ilmenite sodium bismuthate [R-3, rhombohedral] / SevenNet-0 (machine-learned potential) / volume 15.1 Å³ per atom [measured: volume 14.30 Å³/atom (diffraction)]
B2NP [R3m, rhombohedral], (11-20) surface, 10.1-Å-thick slab / PW91 (remark: doubtful: it includes the strain energy of another functional's geometry) / surface energy per unit area 0.41 J/m2
TiAlO3 [R3c, rhombohedral] / revPBE / density of states within about 0.4 eV of the Fermi energy 0.493 states/eV per atom / spin polarisation in the vicinity of the Fermi level 96.87 % / maximum local spin moment 0.796 Bohr magnetons
InAlBAs3 [P3m1], Hg substituting for In, 1 in 4 / MACE-MPA-0 (machine-learned potential) / substitutional energy 0.59 eV
antimony oxysulfide (Sb2OS2) [P4/nmm, tetragonal] / PBE+D3(BJ) (remark: doubtful: the k-points may have missed a band edge, or a crossing of bands) / calculated band gap 0.35 eV
Ti3MoSi2C6 [C2, monoclinic], (1 0 0) surface, 4.8-Å-thick slab / r2SCAN / surface energy per unit area 1.64 J/m2
Hf3Zr3CN5 [P31m, trigonal] / PET-MAD-S 1.6 (machine-learned potential) / Voigt–Reuss–Hill shear modulus 163.4 GPa / modulus of elasticity (Hill average) 399.4 GPa / largest normal-mode wavenumber at the simulation cell's Brillouin-zone center 676.3 cm^-1 / mixing enthalpy with respect to P-6m2 HfZrN2 and P-6m2 HfZrC2 -19.40 meV/atom / Hill-averaged Poisson ratio 0.222 / aggregate compressional wave velocity VP 6.653 km/s
TiTaAl4 [P2/m, monoclinic], (1 0 0) surface, 6.0-Å-thick slab / r2SCAN / density of states within about 0.2 eV of the Fermi energy 0.496 states/eV per atom
TaNb [Cmmm, orthorhombic], (0 1 0) surface, 18.6-Å-thick slab / r2SCAN (remark: doubtful: it includes the strain energy of another functional's geometry) / surface energy per unit area 2.36 J/m2
A15 trichromium silicide, Ga substitutional on Si, 1 in every 8 substituted / PBE / substitutional energy 1.22 eV
Si7Ge [P-43m] / PBE / formation energy from the elements 0.01 eV per atom
Sn2SSe3 [Pc, monoclinic] / LDA / calculated minimum direct energy gap 0.721 eV
BiSbTe3, neutral Bi antisite on the Sb site in a sheet, 20 atoms per supercell / SCAN (remark: doubtful) / calculated largest Eg near the Fermi energy 0.914 eV
Co3Cu2 [C2/m, monoclinic], (0 0 1) surface, 7.9-Å-thick slab / PBEsol / density of states within about 0.2 eV of the Fermi energy 1.056 states/eV per atom / spin polarisation in the vicinity of the Fermi level -66.02 % / maximum local spin moment 1.662 Bohr magnetons
Mo2GaC MAX phase [P63/mmc, hexagonal], neutral Mo antisite on the Ga site, 32-atom supercell, elemental reference states / PET-OMat-S (machine-learned potential) / formation enthalpy 1.25 eV
TiAu4 [I4/m, tetragonal], Ta substitutional on Ti, dopant: Ta, 16.7% / LDA / unit-cell edge length a 6.411 angstrom / c-axis lattice parameter 3.955 angstrom / mean dopant-site bond length (CN = 12) 2.835 angstrom / change in cell volume per atom 0.475 %
HfZrS4 [C2/m, monoclinic], 2D sheet, 1L / PBE+D3(BJ) / cleavage energy Ecl 0.40 J/m2
CaBi2 [Cmcm], (001) surface, 6.8 Å film / rSCAN / density of states within about 0.2 eV of the Fermi energy 0.891 states/eV per atom
Si2CGe [P3m1], (11-20) surface, 3.4 Å film / PET-OMAD-S (machine-learned potential) / surface energy per unit area 0.60 J/m2
PtGe2 [Pnnm], (100) surface, 14.6 Å film / CHGNet 0.3.0 (machine-learned potential) / surface energy per unit area 0.81 J/m2
ZrN [P63/mmc], (10-10) surface, 11.0 Å film / LDA / density of states within about 0.2 eV of the Fermi energy 0.389 states/eV per atom
tungsten disulfide (WS2), neutral W antisite on the S site in a sheet, 36 atoms per supercell / HSE06@PBE / calculated HOMO-LUMO energy gap ΔEHL 1.162 eV / M_tot per cell 2 Bohr magnetons / maximum local spin moment 1.230 Bohr magnetons
CoNiSi2 [Pmn21, orthorhombic], (1 0 0) surface, 6.3-Å-thick slab / PBE / WF 4.72 eV
NaSnN [P63mc, hexagonal], (11-20) surface, 8.3-Å-thick slab / PBEsol / average nearest-neighbor distance ⟨dNN⟩ 2.188 angstrom / film thickness measured between the outermost atomic centers 7.786 angstrom / shortest interatomic contact 2.009 angstrom